DFT results

Formula	Space group	System	observed	Theory	Remark	Result
(001)-oriented rock-salt silver chloride surface	-	10.9 Å thick	bulk AgCl (Fm-3m): smallest direct gap = 5.1 eV (roughly, at an unstated temperature, from the absorption edge)	HSE06@PBE	-	theoretical lowest direct band-gap energy E<sub>dir</sub> 3.770 eV
(001)-oriented monoclinic zinc tungstate surface	-	7.5 Å thick	-	DFT-PBE	-	theoretical lowest direct band-gap energy E<sub>dir</sub> 2.981 eV
BiSb<sub>3</sub>Te<sub>6</sub>	Pm, no. 6	-	-	PBE+D3(BJ)	-	mean interlayer spacing ⟨d⟩ 10.01 angstrom
ordered Sn<sub>0.125</sub>Ge<sub>0.875</sub>S<sub>0.125</sub>Se<sub>0.625</sub>Te<sub>0.25</sub>	Pm, no. 6	-	-	HSE06@PBE	-	theoretical energy band gap 0.79 eV
TaGe2	P6222	(0001) surface, 9.0 Å film	-	DFT-PBE	-	work function Φ 4.48 eV
In<sub>2</sub>AlP<sub>2</sub>Sb	P-3m1, no. 164	neutral vacancy on the In sublattice (VIn), 24 atoms/cell	-	SCAN	-	DOS within ~0.4 eV of E<sub>F</sub> 0.344 states/eV per atom
D019 Ti3Ga	P63/mmc	neutral Ga vacancy, 24-atom cell	-	r2SCAN+D3(BJ)	-	M<sub>tot</sub> per cell 3.004 μ_B; largest single-site spin moment (m<sub>max</sub>) 0.487 μ_B
rutile-type zirconium dioxide	-	-	ZrO2 (monoclinic, P21/c): smallest direct gap = 5.3 eV (electron energy loss spectroscopy)	HSE06@PBE	-	theoretical lowest direct band-gap energy E<sub>dir</sub> 5.625 eV
(010)-oriented BiInS<sub>3</sub> surface	P2<sub>1</sub>/m, no. 11	3.9 Å thick	-	HSE06@PBE	-	electron affinity (EA) 3.47 eV
WMoSe2Te2	Pm	sheet, 2 layers	-	PBE0@PBE	-	theoretical energy band gap 2.22 eV
In5As2Sb3	R3m	(11-20) surface, 9.0 Å film	-	hybrid DFT (HSE06)	-	VBM depth below vacuum 5.06 eV
(110)-oriented zinc selenide surface	-	10.1 Å thick	ionisation energy = 6.82 eV ((110) face)	PBEsol+D3(BJ)	-	VBM depth below vacuum 5.73 eV
(110)-oriented rock-salt aluminum nitride surface	-	12.9 Å thick	-	DFT-PBE	-	mean nearest-neighbour distance 1.987 angstrom; film thickness t from the outermost nuclear positions 11.46 angstrom; minimum distance between any two atoms 1.940 angstrom
(110)-oriented YIrC<sub>2</sub> surface	Amm2, no. 38	8.5 Å thick	-	PET-MAD-S 1.6 (machine-learned potential)	-	γ<sub>surf</sub> 1.58 J/m2
Sc2ZrAs2S2	Pmmm	-	-	DFT-PBEsol	-	a-axis length 5.170 angstrom; unit-cell edge length b 5.268 angstrom; unit-cell edge length c 5.301 angstrom
(100)-oriented cobalt monophosphide surface	Pnma, no. 62	5.0 Å thick	-	DFT-PBEsol	-	mean nearest-neighbour distance 2.165 angstrom; film thickness t from the outermost nuclear positions 4.264 angstrom; minimum distance between any two atoms 2.159 angstrom
(110)-oriented L10 AuAg surface	P4/mmm, no. 123	6.2 Å thick	-	DFT-PBE	-	γ<sub>surf</sub> 0.91 J/m2
Sn<sub>3</sub>Si<sub>2</sub>GeO<sub>12</sub>	P1, no. 1	-	-	r2SCAN+D3(BJ)	doubtful: it includes the strain energy of another functional's geometry	enthalpy of mixing ΔH<sub>mix</sub> from the P2 end members SnSiO<sub>4</sub> and SnGeO<sub>4</sub> 3.292 meV/atom
AgAl	P-6m2, no. 187	-	-	MS2	doubtful: it includes the strain energy of another functional's geometry	E<sub>f</sub> -0.08 eV per atom
Al<sub>2</sub>Cu	P-3m1, no. 164	-	-	DFT-PBEsol	-	DOS within ~0.4 eV of E<sub>F</sub> 0.273 states/eV per atom
Heusler FeCo2Ge	Fm-3m	(110) surface, 4.0 Å film	-	DFT-PBEsol	-	mean nearest-neighbour distance 2.353 angstrom; film thickness t from the outermost nuclear positions 2.256 angstrom; minimum distance between any two atoms 2.327 angstrom
(110)-oriented aluminum antimonide surface	-	13.2 Å thick	electron affinity = 3.6 eV ((110) face, photoelectric threshold minus the band gap)	PBEsol+D3(BJ)	-	electron affinity (EA) 4.24 eV
ordered Si<sub>0.5</sub>Sn<sub>0.5</sub>	P3m1, no. 156	substitutional As impurity at the Sn site (AsSn) (next to 3 Si and 1 Sn), 1 in every 12 substituted	-	MACE-MPA-0 (machine-learned potential)	-	substitution energy E<sub>sub</sub> -0.08 eV
(010)-oriented GST surface	Cm, no. 8	6.0 Å thick	-	DFT-PBEsol	-	γ<sub>surf</sub> 0.18 J/m2
rutile (titanium dioxide)	-	(001) surface plane, 8.9 Å thick	TiO2 (rutile, P42/mnm): mean surface energy = 2.2 J/m² (surface enthalpy)	Buckingham (force field)	-	γ<sub>surf</sub> 2.39 J/m2
IrPtPd<sub>2</sub>Si<sub>4</sub>	Pm, no. 6	neutral interstitial O atom (O<sub>i</sub>), 32-atom host supercell, chemical potentials taken from the elemental phases	-	DFT-PBEsol	-	formation enthalpy -0.96 eV
ordered Sn<sub>0.5</sub>Si<sub>0.25</sub>Ge<sub>0.25</sub>O<sub>2</sub>	Immm, no. 71	neutral vacancy on the Sn sublattice (VSn), 24 atoms/cell	-	LAK	-	theoretical E<sub>LUMO</sub> − E<sub>HOMO</sub> 0.000 eV
boron nitride	Fmm2, no. 42	freestanding sheet, layer count 5	BN (cubic, F-43m): electron affinity = -0.3 eV	revPBE	-	electron affinity (EA) 1.37 eV
CdIn<sub>2</sub>	-	(001)-oriented slab, thickness ≈ 8 Å, indexed as {111} in the underlying cubic cell, Sn substituted for the outermost In	-	DFT (r2SCAN)	-	work function Φ 4.12 eV
InAlO<sub>3</sub>	R32, no. 155	substitutional Pb impurity at the In site (PbIn), 1 in every 8 substituted	-	MACE-MPA-0+D3(BJ) (machine-learned potential)	-	substitution energy E<sub>sub</sub> 2.58 eV
ordered Sn<sub>0.25</sub>Si<sub>0.75</sub>SSe	P1, no. 1	-	-	DFT-PBEsol	-	ρ<sub>calc</sub> 3.572 g/cm3; mean nearest-neighbour distance 2.211 angstrom; a-axis length 6.053 angstrom; unit-cell edge length b 6.130 angstrom; unit-cell edge length c 8.158 angstrom; average distance between Si and its 4 nearest neighbours 2.215 angstrom
MgCu2-type ZrW<sub>2</sub>	-	-	-	optB88-vdW	-	DOS within ~0.4 eV of E<sub>F</sub> 0.508 states/eV per atom